DFT results

| Crystal | Symmetry | System | Functional | Mean atomic volume [Å^3/atom] | observed |
|---|---|---|---|---|---|
| CuInSSe | I212121 | -2.25% uniaxial strain along [001] | B3PW91 | 23.1 | - |
| CaAu2F8 | C2/m | - | r2SCAN+rVV10 | 15.2 | - |
| MgAs2O6 | C2/m | - | r²SCAN | 12.3 | - |
| Ga2AlN2P | P3m1 | - | PBEsol | 13.7 | - |
| Mo6As5P | P-62m | - | PBEsol | 15.5 | - |
| KNa3C4N4 | Fmm2 | - | r²SCAN | 17.4 | - |
| cubic KTaO3 | - | -1% [111] uniaxial strain | rev-vdW-DF2 | 12.6 | unstrained KTaO3 (Pm-3m): volume 12.69 Å³/atom (298 K, diffraction) |
| MoOBr4 | P1 | - | vdW-DF3-opt2 | 25.5 | - |
| LaPd2In | R-3m | - | TM | 21.7 | LaPd2In (P63/mmc): volume 21.84 Å³/atom (293 K, diffraction) |
| Sc3InN4 | I4/mmm | under 6 GPa | SevenNet-l3i5 (machine-learned potential) | 11.6 | - |
| LaMn2GeSi | I4mm | - | SevenNet-0 (machine-learned potential) | 17.7 | - |
| Heusler YCu2In | Fm-3m | - | LDA+U | 16.8 | volume 17.98 Å³/atom (diffraction) |
| CuAu-ordered CuInS2 | P-4m2 | +3% biaxial strain in the (100) plane | LDA | 20.9 | unstrained CuInS2 (I-42d): volume 21.20 Å³/atom (diffraction) |
| Ba2SrSc | Pmmm | - | PET-MAD-S 1.6 (machine-learned potential) | 47.1 | - |
| SrRuTeO6 | P312 | -2.4% [0001] uniaxial strain | MACE-MPA-0+D3(BJ) (machine-learned potential) | 14.2 | - |
| NbO2F | Cc | - | HSE06+D3(BJ) | 14.2 | - |
| NbV2C2 | R-3m | - | HSE06 | 10.9 | - |
| V2Nb2CN | P3m1 | - | PBEsol | 12.1 | - |
| TiNBr | R-3m | -2% [11-20] uniaxial strain | vdW-DF-cx | 15.9 | unstrained TiNBr (Pmmn): volume 18.26 Å³/atom (diffraction) |
| BeZn2CdSeTe3 | Pm | - | PBEsol | 26.4 | - |
| Rb2InScS4 | P-3m1 | - | PBEsol | 24.1 | - |
| CaMg2Te3 | Immm | - | r²SCAN | 28.4 | - |
| Cs2NaAsBr6 | Fm-3m | - | MS-B86bl | 37.6 | - |
| HfSeTe | F-43m | - | PET-OMAD-S (machine-learned potential) | 27.4 | - |
| Sr2LaFe3O9 | P-3m1 | - | MACE-MPA-0 (machine-learned potential) | 12.1 | - |
| rock salt LaSe | - | - | LDA | 26.7 | volume 27.60 Å³/atom (diffraction) |
| cubic MnZrF6 | - | (001) biaxial strain, ε = -1% | r²SCAN | 17.2 | - |
| fluorite-type AuAl2 | - | (111) biaxial strain, ε = -1% | r²SCAN | 17.9 | unstrained AuAl2 (Fm-3m): volume 18.00 Å³/atom (diffraction) |
| CuAuAgIn | P42/mmc | - | PBEsol | 16.5 | - |
| Sc2TiInO | P4/mmm | - | PBEsol | 16.1 | - |
| SrAgCuSi2 | F222 | - | MACE-MPA-0 (machine-learned potential) | 19.3 | - |
| Si3Ge | C2/m | - | PET-MAD-S 1.6 (machine-learned potential) | 20.8 | - |